Simulation summary

HSE06+D3 run on Tl2S [No. 164] finished: volume = 29 Å³/atom; vs observed: volume = 28.71 Å³/atom (diffraction)
r2SCAN run on CaCu3Zn2 [Cmmm] finished: volume = 16 Å³/atom
r2SCAN+rVV10 run on LiBF4 [No. 82] finished: volume = 13 Å³/atom; vs observed: LiBF4 (P3121): volume = 12.67 Å³/atom (200 K, diffraction)
r2SCAN+D4 run on HgNbVO6 [No. 12] finished: volume = 14 Å³/atom
r2SCAN run on argyrodite Li6O(PO4)Br finished: volume = 11 Å³/atom
r2SCAN run on Li2Nd2Ti3O10 [No. 14] finished: volume = 11 Å³/atom
r2SCAN run on hexagonal La2O2S finished: volume = 20 Å³/atom; vs observed: volume = 19.70 Å³/atom (diffraction)
HSE06 run on MgZn2O3 [No. 36] finished: volume = 12 Å³/atom
r2SCAN run on Sc9B4C3 [No. 166] finished: volume = 15 Å³/atom
PBEsol run on CrB-type SrGe [No. 63] finished: volume = 28 Å³/atom; vs observed: volume = 28.46 Å³/atom (diffraction)
r2SCAN run on AuSnSb [No. 198] finished: volume = 25 Å³/atom
r2SCAN run on LaPtP [No. 194] finished: volume = 21 Å³/atom
r2SCAN run on ScNbAs2 [I41/amd] finished: volume = 19 Å³/atom
r2SCAN+rVV10 run on Na2MgSnTe4 [No. 121] finished: volume = 31 Å³/atom
r2SCAN run on Hg3Ge3Si5O17 [P1] finished: volume = 17 Å³/atom
PBE run on Zr2TiIn [No. 123] finished: volume = 21 Å³/atom
r2SCAN run on orthorhombic CuTe finished: volume = 24 Å³/atom; vs observed: volume = 21.37 Å³/atom (diffraction)
r2SCAN run on In3AsTe2Br2 [No. 156] finished: volume = 36 Å³/atom
r2SCAN run on NaSbS2 [No. 13] finished: volume = 24 Å³/atom; vs observed: NaSbS2 (P-1): volume = 23.95 Å³/atom (diffraction)
optB88-vdW run on Hg2NbMoSe4 [Pmm2] finished: volume = 24 Å³/atom
r2SCAN run on Li3Al2Nb3O12 [No. 148] finished: volume = 10 Å³/atom
r2SCAN run on CaLa3H2 [No. 160] finished: volume = 29 Å³/atom
r2SCAN run on SrLa5Cd2 [No. 123] finished: volume = 34 Å³/atom
r2SCAN+rVV10 run on GaAlSe3 [Cc] finished: volume = 25 Å³/atom